Calculated properties

Formula & Symmetry & Case & Method & Result & experimental value \\
\hline
V₂Se₃SH₂ & R3m & - & TASK & calculated band gap 1.27 eV & - \\
PtCo₅ & P6̄2m & - & LDA & density of electronic states g(E) within roughly 0.2 eV on either side of the Fermi level 0.833 states/eV per atom; spin polarisation of the electronic states near the Fermi level -51.51 %; largest single-site spin moment (m_max) 1.673 Bohr magnetons; m_L (most magnetic element) 0.072 Bohr magnetons & - \\
PtSi & P6₃/mmc & - & PET-OMat-S (machine-learned potential) & atomic volume 16.1 Å³/atom & PtSi (Pnma): volume = 14.79 Å³/atom (diffraction) \\
Sc₅Ru₄Ga & P4/mmm & - & vdW-DF2 & atomic volume 18.1 Å³/atom & - \\
WV₂S₄Se₂ & P6̄m2 & on the lattice of WTa2S4Se2 & HSE06+D3(BJ) & calculated band gap 0.00 eV & - \\
Bi2InO4F & C2/m & - & r2SCAN & lattice parameter a 10.64 angstrom; unit-cell parameter b 3.426 angstrom; cell parameter along the c axis 6.802 angstrom; ρ 9.080 g/cm3; ⟨d_NN⟩ 2.272 angstrom; lattice angle β of the conventional cell 114.7 ° & - \\
CuNbS3 & P21/m & - & rev-vdW-DF2 & formation energy -0.79 eV per atom & - \\
kesterite Ag₂ZnSiS₄ & - & -4.5% biaxial strain in the (001) plane & PBEsol & atomic volume 19.6 Å³/atom & - \\
MgLuPd₄In₂ & R3̄m & - & HSE06 & calculated band gap 0.00 eV & - \\
Ag & Fm-3m & -1.5% biaxial strain in the (110) plane & SevenNet-0 (machine-learned potential) & atomic volume 17.9 Å³/atom & unstrained Ag (Fm-3m): volume = 17.06 Å³/atom (diffraction) \\
Rb2WClI2Br3 & Fmm2 & - & PET-OMAD-S (machine-learned potential) & atomic volume 33.0 Å³/atom & - \\
TaNbO₅ & P4/nmm & - & r2SCAN & elastic modulus C33 158.6 GPa; elastic modulus C44 43.71 GPa; polycrystalline Poisson's ratio ν (Hill average) 0.321; longitudinal wave velocity of the polycrystalline aggregate 5.561 km s⁻¹; speed of sound (shear waves, polycrystal) 2.856 km s⁻¹; elastic Debye temperature θ_D 393.9 K & - \\